Simulation summary

- CdHgSe2 (space group P3m1), pressurized to 1 GPa: MS2 mean atomic volume 28.5 Å³ per atom
- NiTi2 (space group Fd-3m), +1.2% uniaxial strain parallel to [001]: MEAM (force field) mean atomic volume 15.1 Å³ per atom [lab value: unstrained NiTi2 (Fd-3m): volume 14.94 Å³/atom (diffraction)]
- Ag6AsPS6 (space group R3), +2.4% uniaxial strain parallel to [0001]: DFT-PBEsol mean atomic volume 20.4 Å³ per atom
- CuAsBr4 (space group C2/m), at 0.5 GPa: MACE-MPA-0+D3(BJ) (machine-learned potential) mean atomic volume 25.5 Å³ per atom
- CeNiSn (space group P63/mmc), at 1 GPa: DFT-r2SCAN mean atomic volume 21.7 Å³ per atom [lab value: CeNiSn (Pnma) at ambient pressure: volume 21.77 Å³/atom (diffraction)]
- Co2MnTi (space group Fm-3m): vdW-DF-cx mean atomic volume 12.0 Å³ per atom
- 2H-gallium(III) phosphide: GFN1-xTB (tight binding) mean atomic volume 22.5 Å³ per atom [lab value: GaP (F-43m): volume 20.24 Å³/atom (diffraction)]
- copper, pressurized to 3 GPa: DFT-PBEsol mean atomic volume 11.1 Å³ per atom [lab value: Cu (Fm-3m) at ambient pressure: volume 11.81 Å³/atom (diffraction)]
- Li4N2Sr (space group I41/amd), -0.5% (001) biaxial strain: DFT-PBEsol mean atomic volume 13.6 Å³ per atom
- AsBiIn3P (space group Imm2): MACE-MPA-0 (machine-learned potential) mean atomic volume 31.7 Å³ per atom
- Ba2OS (space group R-3m), -1% (0001) biaxial strain: PBE+D3(BJ) mean atomic volume 26.6 Å³ per atom
- MoSi2C3 (space group P3m1): WC mean atomic volume 11.3 Å³ per atom